First-principles data

Calculations on alpha-titanium in P63/mmc with DFT-PBE yield a density of electronic states g(E) within roughly 0.2 eV on either side of the Fermi level of 1.092 states/eV per atom, an average band velocity magnitude at E_F of 2.714 10⁵ m/s, a Hill shear modulus of 45.71 GPa, a modulus of elasticity (Hill average) of 120.7 GPa, an elastic constant C11 of 172.1 GPa and an elastic constant C12 of 85.22 GPa. As measured, it has a shear modulus of 44 GPa, a Young's modulus of 107 GPa (α (hcp), 298 K), a C11 of 162 GPa (hexagonal, single crystal, 298 K) and a C12 of 92 GPa (hcp).
Calculations on C4 Ge1 Si4 Sn1 in P3m1 ((10-10) plane strained biaxially by +2%, remaining dimensions unchanged) with DFT-r2SCAN yield a density of electronic states g(E) within roughly 0.2 eV on either side of the Fermi level of 0.101 states/eV per atom and a ⟨σ_∥⟩ (tension positive) of 7.458 GPa.
Calculations on Al1 Li2 Pd1 in F-43m with DFT-PBE yield a density of electronic states g(E) within roughly 0.2 eV on either side of the Fermi level of 0.364 states/eV per atom and an average band velocity magnitude at E_F of 8.575 10⁵ m/s.
With DFT-r2SCAN, we obtain for As1 Cu1 F4 in Cmmm (under an applied pressure of 8 GPa) a density of electronic states g(E) within roughly 0.2 eV on either side of the Fermi level of 0.433 states/eV per atom, a spin polarisation in the vicinity of the Fermi level of -67.22 % and a largest local spin magnetic moment μ_spin of 0.225 μ_B.